DFT results

When Mo3PdSe8 [R-3] is calculated with LDA, the net magnetization is 0.3 μB per atom.

We ran PET-OMat-S (machine-learned potential) on Sr3NiO4 [R-3c] and found that its V/N is 16 Å³ per atom.

We ran r2SCAN on BaCa2SeO6 [R-3] (+2% biaxial strain parallel to (0001)) and found that its calculated lowest direct bandgap is 3.359 eV.

When InGaAs2O8 [P-1] is calculated with PBEsol, the B0 is 193 GPa.

When Cd3HgS2Se2 [R3m] (+2% biaxial strain parallel to (10-10)) is calculated with PBEsol (remark: without LO-TO splitting), the ω_max(Γ) is 275 cm⁻¹.

We ran r2SCAN on VPt [P4/mmm] and found that its B0 is 266 GPa.

When CuAgAl2C2O2Cl8 [P1] (-0.75% uniaxial strain along [010]) is calculated with HSE06+D3(BJ), the calculated lowest direct bandgap is 5.475 eV.

We ran LDA on As4Se5 [P2_1/m] (at 6 GPa) and found that its V/N is 21 Å³ per atom.

When AgSbSn [I4mm] is calculated with r2SCAN, the DOS within ~0.2 eV of EF is 0.449 states/eV per atom, the isotropically averaged Drude plasma energy is 7.571 eV, the Drude plasma frequency for light polarized in the basal plane is 8.292 eV, the Drude plasma energy ħω_p along the c axis is 5.867 eV, the ρ × λ (directional average) is 10.21 10⁻¹⁶ Ω m² and the ρ0λ within the basal plane is 8.868 10⁻¹⁶ Ω m².

We ran r2SCAN on Mn5Ge [P-3m1] and found that its E_f is 0.1 eV atom⁻¹.

We ran HSE06 on In3VSe4 [I-43m] and found that its calculated lowest direct bandgap is 2.025 eV.

We ran BEEF-vdW on WSiC2 [P63mc] and found that its E_f is 0.3 eV atom⁻¹.

We ran r2SCAN on MgZn3SeTe2S [Pm] and found that its lowest optical phonon frequency at Γ (imaginary shown as negative) is 43.59 cm⁻¹.

We ran r2SCAN on In3Ga2P4Sb [R3m] ((0001)-plane biaxial strain: +1.6%, cell clamped out of plane) and found that its strain-induced change in total energy is 5.981 meV atom⁻¹ and its average in-plane stress (tensile positive) is 2.290 GPa.

When Ag2PbO2 [C2/c] (-2.4% biaxial strain parallel to (010)) is calculated with r2SCAN, the V/N is 17 Å³ per atom. As measured, unstrained Ag2PbO2 (C2/c) has a volume of 17.34 Å³/atom (diffraction).

We ran HSE06 on La2Al2Se3S [Pm] and found that its maximum zone-centre phonon frequency ω_max of the modelled cell is 356.3 cm⁻¹.